SevenNet-0 (machine-learned potential) predicts that Ba4Sn3O10 [I4/mmm] has an average volume per atom of 15.7 Å³/atom. r2SCAN gives Ca5CrNi2O8 [P4/mmm] an average volume per atom of 12.2 Å³/atom. HSE06 gives Ga4AlAs3Sb2 [Imm2] an average volume per atom of 25.2 Å³/atom. r2SCAN gives La2Mg5Zn3 [C2] an average volume per atom of 24.1 Å³/atom. PBEsol gives Ga2GeO5 [Cmcm] an average volume per atom of 10.8 Å³/atom. PBEsol gives TiNi2Si6 [Immm] (+1% equibiaxial strain in (010)) an average volume per atom of 14.1 Å³/atom. PBEsol gives Ba2SiGeTe6 [P1] an average volume per atom of 35.0 Å³/atom. PBEsol gives Li2BeSiTe4 [Fmm2] an average volume per atom of 26.6 Å³/atom. HSE06 gives Au4AgIn [Cmmm] an average volume per atom of 18.2 Å³/atom. r2SCAN predicts that Mg3In2Sn3 [Immm] has an average volume per atom of 24.0 Å³/atom. PET-OMAD-S (machine-learned potential) predicts that WAs2 [C2/m] (+2.4% equibiaxial strain in (001)) has an average volume per atom of 17.2 Å³/atom. LDA gives zinc-blende AlN an average volume per atom of 10.2 Å³/atom. As measured, AlN (P63mc) has a volume of 10.43 Å³/atom (diffraction). r²SCAN+D3(BJ)-ATM gives C12H8AgN5O3 [C2] an average volume per atom of 10.8 Å³/atom. Experiment gives it a volume of 11.46 Å³/atom (293 K, diffraction). GAM predicts that L12 Mn3Ge [Pm-3m] (+0.8% equibiaxial strain in (111)) has an average volume per atom of 15.1 Å³/atom. r²SCAN+SOC predicts that ZrB [Pnma] has an average volume per atom of 13.6 Å³/atom. PBEsol gives Ca2LiPt4Ge3 [P-4m2] an average volume per atom of 18.0 Å³/atom.